Calculated properties

We ran PBEsol on orthorhombic PtGe and found that its lattice constant a is 5.750 Å, its lattice constant b is 3.693 Å, its lattice constant c is 6.095 Å, its density is 13.74 g/cm³, its mean distance to the nearest neighbour is 2.489 Å and its shortest distance between two atoms is 2.489 Å. Experiment gives PtGe (Pnma) a = 5.75, b = 3.72, c = 6.11 Å (powder, X-ray diffraction, on the paper's own axes). When a neutral As monovacancy in SrNi₂As₂ in I4/mmm, No. 139 (biaxial ε∥ = +3%, (001) plane in the ordered lattice's basis, cell size 25 atoms) is calculated with PBE, the density of states within about 0.4 eV of the Fermi level is 0.575 states/eV per atom. When β-Li₂SO₄(001) surface (film thickness 7.9 Å) is calculated with PBE, the surface energy is 0.26 J/m². We ran RPBE on Si substituting for Ga (site 3 of 3) in InGa5N6 in R3 (1 in 10) (remark: doubtful: it includes the strain energy of another functional's geometry) and found that its substitution energy is -0.19 eV. When Co₂GaAs(001) surface in P2₁, No. 4 (film thickness 14.2 Å) is calculated with PBE, the work function is 4.49 eV. When a neutral Ge monovacancy in GeSb₂Se₄ in R3m, No. 160 (28-site supercell, all Δμ = 0 relative to the elemental phases) is calculated with PBEsol (remark: doubtful: it includes the strain energy of another functional's geometry), the defect formation energy is 1.49 eV. We ran PBEsol on a neutral C monovacancy (site 1 of 6) in SnSi₅C₆ in P3m1, No. 156 (48-atom supercell) and found that its mean outward shift of the defect site's first shell of neighbours is 0.168 Å and its largest shift of a host atom is 0.256 Å. We ran PBEsol on ZrTi₂GeO₈ in Pm, No. 6 and found that its mean electron mass is 1.65 electron masses. When the (110) surface of RuPdZnPb in P4mm (4.6 Å film) is calculated with rev-vdW-DF2 (remark: doubtful: it includes the strain energy of another functional's geometry), the surface energy is 0.70 J/m². When neutral antisite Se on the S sublattice in MoNbS₂Se₂ in P6̄m2, No. 187 (24-atom supercell) is calculated with GFN1-xTB (tight binding), the density of states within about 0.4 eV of the Fermi level is 0.514 states/eV per atom. When ordered GaAs₀.₈Sb₀.₂(112̄0) surface in R3m, No. 160 (film thickness 8.3 Å) is calculated with PBE, the computed smallest direct gap is 1.007 eV. We ran PBEsol on a (101̄0)-oriented film of ZnO (approximately 8 Å thick, with S on the outermost O sites) and found that its mean distance to the nearest neighbour is 2.000 Å, its height between the outermost atoms is 7.945 Å and its distance from a replaced site to the nearest atom of the rest of the film is 2.191 Å. We ran PBE+D3 on Cs₂SnGeBr₃Cl₃ in Pmmm, No. 47 and found that its volume is 34.9 Å³ per atom. We ran PBEsol on AlInGa₄P₄As₂ in Cm, No. 8 and found that its mean distance from In to its 4 nearest neighbours is 2.550 Å and its mean distance from Al to its 4 nearest neighbours is 2.413 Å. When a neutral La monovacancy in LaYCu₂Sb₄ in P4mm, No. 99 (32-site supercell, all Δμ = 0 relative to the elemental phases) is calculated with PBEsol, the defect formation energy is 4.14 eV. We ran PBEsol on half-Heusler ScNiSb(110) surface (film thickness 10.7 Å) and found that its surface energy is 1.60 J/m². When TaNbC2 in P3m1 is calculated with r²SCAN, the density of states within about 0.4 eV of the Fermi level is 0.708 states/eV per atom. When rock-salt TiC in Fm3̄m, No. 225 is calculated with PET-OMat-S (machine-learned potential), the energy of formation is -0.87 eV per atom. Measurements on it find a formation enthalpy of -184.5 kJ/mol, or -0.9561 eV/atom (298 K). When the (10-10) surface of TiPdGe in P-62m (3.8 Å film) is calculated with PBEsol, the work function is 4.67 eV. When Pd₆Ge₂Si in P6̄2m, No. 189 is calculated with PBE, the bulk modulus is 161 GPa. We ran optB88-vdW on an atomically thin sheet of SnBiSbTe₄ in R3m, No. 160 (1-layer-thick film) (remark: doubtful: it includes the strain energy of another functional's geometry) and found that its energy of formation is -0.16 eV per atom. We ran PBEsol on Zr₃TiPd₄Sn₄ in P4̄3m, No. 215 and found that its energy of formation is -0.78 eV per atom. We ran PW91 on an atomically thin sheet of SnGe₂Sb₆Te₁₂ and found that its electron affinity is 4.29 eV. When Ti₂CrN₃(101̄0) surface in P3̄m1, No. 164 (film thickness 5.1 Å) is calculated with LDA, the density of states within about 0.2 eV of the Fermi level is 0.483 states/eV per atom, the spin polarisation near the Fermi level is 23.92 % and the largest spin moment on one atom is 0.771 μB. We ran PBE0+D4 on InGaZnO4 in R3m and found that its computed smallest direct gap is 3.482 eV. As measured, InGaZnO4 (R-3m) has a band gap of 3.5 eV (single crystal). When TiGeSi(001) surface in C2/c, No. 15 (film thickness 10.8 Å) is calculated with PBEsol, the work function is 4.00 eV. We ran PBE on ReCoP(010) surface in Pnma, No. 62 (film thickness 3.8 Å) and found that its work function is 5.08 eV. We ran r²SCAN on Ni2Cu3Al5 in Cm and found that its density of states within about 0.2 eV of the Fermi level is 0.274 states/eV per atom. We ran LDA on CoNiAl₂(110) surface in P4/mmm, No. 123 (film thickness 4.1 Å) and found that its net moment is 0.00 μB per atom. We ran rSCAN on the (010) surface of InGaS3 in Cc (10.0 Å film) (remark: doubtful: it includes the strain energy of another functional's geometry) and found that its surface energy is 0.69 J/m². When a substitutional Ni impurity in face-centered cubic Pt (12.5% Ni doping) is calculated with r²SCAN, the density of states within about 0.4 eV of the Fermi level is 1.257 states/eV per atom, the spin polarisation near the Fermi level is -30.50 % and the largest spin moment on one atom is 1.111 μB. We ran RPBE on BaZrAl₄Ge₄ in P2/m, No. 10 (remark: doubtful: the k-mesh, or the interpolation on it, may be too coarse) and found that its density of states within about 0.4 eV of the Fermi level is 0.379 states/eV per atom.